Simulation summary

DFT-HSE06 predicts that the Pt-Cd-Al compound Pt4Cd3Al (I4/mmm, tetragonal) has a lowest optical phonon at the zone centre (negative if imaginary) of 65.60 cm⁻¹.

HSE06@PBE gives Li5PS4Cl2 (Amm2, orthorhombic) a calculated smallest direct gap of 3.878 eV.

CHGNet 0.3.0 (machine-learned potential) gives the Pt-Co-Ru-Al compound Pt2CoRu5Al8 (I4/mmm, tetragonal) (-1% biaxial strain parallel to (100)) an energy relative to the unstrained cell of 1.845 meV/atom and a mean in-plane stress, positive in tension of -2.168 GPa.

MACE-MPA-0 (machine-learned potential) predicts that zircon-type ScPO4 (I41/amd, tetragonal) (uniaxial [100] strain of +0.8%) has a volume of 11.0 Å³/atom. When unstrained ScPO4 (I41/amd) is measured, the volume is 10.50 Å³/atom (diffraction).

DFT-PBEsol gives MgZnO2 (P3m1) a mean electron effective mass of 0.24 m_e.

PET-OMat-S (machine-learned potential) gives ZrScTi2Ni8Zn4 (I4/mmm, tetragonal) a shear modulus (Hill average) of 37.92 GPa, a Young's modulus (Hill average) of 104.6 GPa, an elastic constant C11 of 162.3 GPa, an elastic constant C12 of 134.2 GPa, an elastic constant C13 of 135.1 GPa and an elastic constant C33 of 162.3 GPa.

DFT-PBEsol gives Sc2MnAgC (P4/mmm) (remark: not the ground state) a bulk modulus of 102 GPa.

BEEF-vdW gives In3Ga3PSb5 (Pmm2, orthorhombic) (remark: doubtful) a reflectance at 589 nm of 75.55 %, a refractive index at 589 nm of 2.655, an extinction coefficient at 589 nm of 5.484 and a refractive index at 193 nm of 0.599.

DFT-HSE06 predicts that copper cadmium oxide (Cu2CdO4) (I41/a, tetragonal) (-1.5% biaxial strain parallel to (001)) has a strain normal to the (001) plane of 1.058 %.

TM gives the V-Ag compound VAg3 (Pm-3m, cubic) a net magnetic moment of 0.88 μB/atom.

DFT-r2SCAN predicts that In3Ga4P6As (Cm, monoclinic) has a lattice constant a of 17.52 Å, a lattice constant b of 4.005 Å, a lattice constant c of 9.833 Å, a density of 4.591 g/cm³, a mean distance to the nearest neighbour of 2.406 Å and a β of the conventional cell of 112.1 °.

DFT-PBEsol predicts that UCu2P2O10 (C2/m) (+2% biaxial strain in the (010) plane) has a longest distance from O to its first shell of neighbours of 1.812 Å and a strain normal to the (010) plane of -1.472 %.

DFT (LDA) predicts that Pb2GeI6 (R-3m, rhombohedral) has a calculated band gap of 1.63 eV.

DFT-r2SCAN predicts that K2HfHF5 (Amm2) has a volume of 13.2 Å³/atom.

DFT-r2SCAN predicts that Sc4SiSe2S (Pmmm) has a volume of 19.8 Å³/atom.

DFT-r2SCAN predicts that double perovskite LiLa2RuO6 (+2.4% biaxial strain parallel to (001)) has an onset of strong absorption (10 per μm) of 2.344 eV, a reflectance at 589 nm of 24.48 %, a refractive index at 589 nm of 2.954, an extinction coefficient at 589 nm of 0.111, a refractive index at 193 nm of 2.245 and an extinction coefficient at 193 nm of 1.131.

DFT-r2SCAN gives ordered Mo0.5W0.5Pt2 (C2/m, monoclinic) (+1.6% biaxial strain parallel to (100)) a density of states within about 0.2 eV of the Fermi level of 0.561 states/eV per atom, an energy relative to the unstrained cell of 13.76 meV/atom and a mean in-plane stress, positive in tension of 8.721 GPa.

MS-B86bl predicts that Ba2AuN (R3m) has a mean electron effective mass of 0.42 m_e.

LAK predicts that ordered Ga0.75Al0.25Sb (Cm, monoclinic) has a hole mass (harmonic mean over directions) of 0.080 m_e.

DFT-PBEsol gives CaAgAs (I41md) a density of states within about 0.2 eV of the Fermi level of 0.299 states/eV per atom, a shear modulus (Hill average) of 18.96 GPa, a Young's modulus (Hill average) of 51.62 GPa, an energy relative to the P63mc structure of 100.6 meV/atom, a Poisson's ratio (Hill average) of 0.362 and a longitudinal speed of sound in a polycrystal of 4.014 km/s.

DFT-PBEsol predicts that the Np-Fe compound NpFe2 (Fd-3m, cubic) has a formation energy of 0.08 eV/atom.

rVV10 gives CS2 (P42/mnm, tetragonal) (at 2 GPa) a mean electron effective mass of 0.82 m_e.

PET-OMAD-S (machine-learned potential) gives Ni2B (I4/mcm) (+0.5% uniaxial strain along [001]) an energy relative to the unstrained cell of 0.174 meV/atom and a uniaxial stress, positive in tension of 1.326 GPa.

DFT-PBEsol gives ordered In0.75Ga0.25P0.75As0.25 (Cm, monoclinic) a formation energy of -0.22 eV/atom.